Simulation summary

In4O4SSe in Pmmm, +1% biaxial strain in the (001) plane | PBEsol (remark: doubtful) | D(E) averaged from about 0.2 eV below to about 0.2 eV above EF: 0.027 states/eV per atom
MgCd2SSe2 in Imm2, -1.2% biaxial strain in the (001) plane | LDA | E(ε) − E(0): 1.077 meV/atom | ⟨σ∥⟩ (tension positive): -0.585 GPa
SnMgN₂ in R3̄m | PBE (remark: without LO-TO splitting) | highest optical phonon frequency at Γ: 724 cm-1
GeSiO₄ in P2₁/c | MACE-MPA-0 (machine-learned potential) | average volume per atom: 8.9 Å³ per atom
MoWSe₄ in P6̄m2, -0.75% uniaxial strain along [0001] | GW (G0W0 from PBE) | calculated direct gap Eg,dir: 1.775 eV [measured: unstrained MoWSe4 (alloy, P63/mmc): smallest direct gap 1.6 eV (80 K, reflectance)]
greenockite (CdS) | PBE | average volume per atom: 26.3 Å³ per atom [measured: volume 25.12 Å³/atom (diffraction)]
hexagonal Rb₃As, +2% biaxial strain in the (0001) plane, other dimensions held | PBE (remark: doubtful) | D(E) averaged from about 0.2 eV below to about 0.2 eV above EF: 0.103 states/eV per atom
MnCrO₃ in R3 | PBE | calculated density: 5.205 g/cm³ | avg. NN distance rNN: 1.954 Å | length of lattice vector a: 5.026 Å | c lattice constant: 13.56 Å | mean bond length between the Mn site and its 6 nearest neighbours: 2.027 Å
Cs2PbGeI6 in P4/mmm, at 3 GPa | PBE | reciprocal of the direction-averaged inverse hole effective mass: 0.051 m_e
MnCdSe₂ in Cm | HSE06 | calculated band gap: 2.35 eV
α-CsPbI3 in Pm-3m | vdW-DF2 | G_Hill: 6.92 GPa | polycrystalline Young's modulus (Hill): 18.24 GPa | elastic stiffness c11: 38.64 GPa | elastic stiffness c12: 5.71 GPa | elastic stiffness c44: 3.52 GPa
CdTeMoO₆ in P4̄2₁m, +1% biaxial strain in the (001) plane | PBE+D3(BJ) | out-of-plane strain ε⊥ for the (001) orientation: -0.733 %
FeSi-type RuGe | PBEsol | length of lattice vector a: 4.829 Å | calculated density: 10.24 g/cm³ | avg. NN distance rNN: 2.449 Å | d_min(Ru–any atom): 2.449 Å [measured: a = 4.85 Å (cubic)]
Cd₄Zn₂SeTe₅ in Pmm2 | LDA | reciprocal of the direction-averaged inverse hole effective mass: 0.128 m_e
vacancy-ordered double perovskite Cs2PtCl6 in Fm-3m | GW (G0W0 from PBE) | calculated band gap: 4.37 eV [measured: optical gap 2.16 eV (powder)]
hcp Cu in P63/mmc, -1% biaxial strain in the (0001) plane | GFN1-xTB (tight binding) | average volume per atom: 13.8 Å³ per atom [measured: unstrained Cu (Fm-3m): volume 11.81 Å³/atom (diffraction)]
MgCd₂S₃ in P3m1, +1.2% biaxial strain in the (0001) plane | PET-OMat-S (machine-learned potential) | average volume per atom: 25.5 Å³ per atom
BiCuOTe in P4/nmm | PBE | D(E) averaged from about 0.2 eV below to about 0.2 eV above EF: 0.091 states/eV per atom
Pb₃La in Pm3̄m | PET-OMat-S (machine-learned potential) | ΔEf: -0.44 eV/atom [measured: formation enthalpy -229 kJ/mol (give or take 0.022, at 300 K, by direct isoperibol calorimetry)]
BiHgRb₂F₆ in Fm3̄m | PET-MAD-S 1.6 (machine-learned potential) | average volume per atom: 21.7 Å³ per atom
ferroelectric CsH₂PO₄, -2.4% biaxial strain in the (001) plane | PBE+D3(BJ) | average volume per atom: 14.5 Å³ per atom [measured: unstrained CsH2PO4 (P21): volume 14.64 Å³/atom (diffraction)]
tetragonal TlInTe2 in I4/mcm | LDA | reciprocal of the direction-averaged inverse hole effective mass: 0.428 m_e
CdH2 in Fm-3m | SCAN | average volume per atom: 10.7 Å³ per atom
SnInNi₃ in Pnma | PBE | average volume per atom: 15.3 Å³ per atom
AgH₂N in I4̄, at 2 GPa | r²SCAN | length of lattice vector a: 5.298 Å | c lattice constant: 11.70 Å | calculated density: 5.011 g/cm³ | avg. NN distance rNN: 1.378 Å | average first-shell bond length around the Ag site: 2.642 Å
AlGa₆P₂As₅ in Cm, +1% uniaxial strain along [100] | SevenNet-l3i5 (machine-learned potential) | E(ε) − E(0): 0.469 meV/atom | uniaxial stress σ (positive in tension): 0.671 GPa
NiFeB₂ in Pmn2₁, +0.75% uniaxial strain along [100] | PBE | calculated band gap: 0.00 eV
ZrO2 in P42/nmc | PBEsol | lowest optical-branch frequency at the BZ center (negative for an imaginary mode): 117.5 cm-1 | one-third of the trace of the high-frequency dielectric tensor: 5.594 | directionally averaged long-wavelength refractive index: 2.365 | birefringence n∥ − n⊥ relative to the optic axis: -0.128 [measured: electronic permittivity 4.9 (tetragonal, average over directions); ZrO2 (phase not stated): size of the birefringence 0.07; ZrO2 (tetragonal, P42/nmc): refractive index 2.05 (film, visible region, approximate)]
SrNa₂GeS₄ in I4̄2m | GW (G0W0 from PBE) | calculated band gap: 4.25 eV [measured: SrNa2GeS4 (trigonal): band gap 3.8 eV]
Ga₃AlO₆ in R3, +3% biaxial strain in the (0001) plane | LDA | electron band mass: 0.26 m_e
SnGeO₂ in Pnma | SevenNet-0 (machine-learned potential) (remark: doubtful: it includes the strain energy of another functional's geometry) | ΔEf: -1.25 eV/atom
TaZrSi₄ in F222 | SCAN (remark: doubtful: it includes the strain energy of another functional's geometry) | ΔEf: -0.45 eV/atom